Computed values

We ran AM05 on VMnFeSn (space group F-43m, #216) (same cell size and shape as TaMnFeSn) and found that its DOS within ~0.2 eV of EF is 0.344 states/eV per atom, its ⟨vF⟩ is 1.812 10⁵ m/s and its maximum atom-resolved spin moment is 0.001 Bohr magnetons. We ran GGA-PBEsol on YZrInAl (space group P4mm, #99) and found that its mean atomic volume is 22.1 Å3/atom. We ran MS1 on InAs (space group P6_3/mmc, #194) and found that its theoretical energy band gap is 0.00 eV. In experiments on InAs (F-43m), the band gap is 0.35 eV (298 K). We ran GGA-PBEsol on δ′-NbN (space group P63/mmc) (+1.6% uniaxial strain along [0001], other dimensions held) and found that its DOS within ~0.2 eV of EF is 0.206 states/eV per atom, its ⟨vF⟩ is 4.392 10⁵ m/s, its intraband plasma frequency ωp (isotropic average) is 3.224 eV, its intraband plasma frequency ωp (E ∥ ab) is 3.025 eV, its Drude plasma energy ħω_p along the c axis is 3.589 eV and its orientationally averaged ρλ figure of merit is 22.76 10⁻¹⁶ Ω m². Experimentally, NbN (Fm-3m) has a plasma energy of 9.15 eV (film, Drude-Lorentz fit to a published dielectric function) and a plasma energy of 8.89 eV (film, Drude-Lorentz fit to a published dielectric function). We ran r²SCAN+rVV10 on CoPdPt2Ni4Ge2Si2 (space group I4mm, #107) and found that its enthalpy of formation is -0.45 eV atom⁻¹. We ran GGA-PBEsol on SrPdRuGe2 (space group I-4m2, #119) (same cell size and shape as SrNiRuGe2) and found that its DOS within ~0.2 eV of EF is 0.340 states/eV per atom, its intraband plasma frequency ωp (isotropic average) is 3.872 eV, its intraband plasma frequency ωp (E ∥ ab) is 3.451 eV, its Drude plasma energy ħω_p along the c axis is 4.601 eV, its orientationally averaged ρλ figure of merit is 19.57 10⁻¹⁶ Ω m² and its in-plane ρ0 × λ (⊥ c) is 23.08 10⁻¹⁶ Ω m². We ran DFT-LDA on LiScPtSn (space group F-43m, #216) (ε_biax = +2% in the (001) plane) and found that its theoretical lowest direct bandgap is 1.426 eV. When MgCd2S2Te (space group P3m1) (+4.5% biaxial strain in the (0001) plane, other dimensions held) is calculated with r²SCAN, the lowest optical-branch frequency at the BZ center (negative for an imaginary mode) is 37.13 cm^-1. We ran GGA-PBEsol on Cs2Pd2PtSe4 (space group Fmmm, #69) (ε_biax = -1.5% in the (010) plane) (remark: doubtful) and found that its average electronic part of the relative permittivity is 7.418 and its zero-frequency electronic refractive index (directional average) is 2.724. When Ti2Se (space group P6_3/mmc, #194) (same cell size and shape as Ti2S) is calculated with r²SCAN, the DOS within ~0.2 eV of EF is 0.555 states/eV per atom. We ran r²SCAN on RbK3Tl2I6 (space group C2) (remark: doubtful) and found that its effective mass of electrons is 0.50 m_e. When Y4ZnSi3 (space group P4/mmm, #123) is calculated with r²SCAN, the calculated density is 4.804 g/cc, the mean nearest-neighbour (NN) spacing is 3.060 Å, the length of lattice vector a is 4.739 Å, the cell parameter along the c axis is 7.776 Å and the mean distance d_avg of the 8 nearest atoms from the Si site is 3.062 Å. We ran OFR2 on CuScSi2O6 (space group R32, #155) (remark: doubtful) and found that its directionally averaged hole effective mass (harmonic mean) is 3.616 m_e. When YSc2GaN4 (space group Pmm2, #25) (same cell size and shape as YIn2GaN4) is calculated with r²SCAN, the lowest optical-branch frequency at the BZ center (negative for an imaginary mode) is 119.9 cm^-1. We ran DFT-LDA on SrMgAg2Si2 (space group P-3m1, #164) and found that its DOS within ~0.2 eV of EF is 0.381 states/eV per atom. We ran GGA-PBEsol on CaMgPd6 (space group P4/mmm, #123) and found that its lowest optical-branch frequency at the BZ center (negative for an imaginary mode) is 92.09 cm^-1, its 300 K lattice-scattering resistivity in the basal plane is 15.00 μΩ-cm, its phonon contribution to the c-axis resistivity at 300 K is 13.80 μΩ-cm, its dimensionless electron–phonon coupling λel-ph is 0.254 and its average distance an electron travels between collisions at 300 K is 10.71 nm.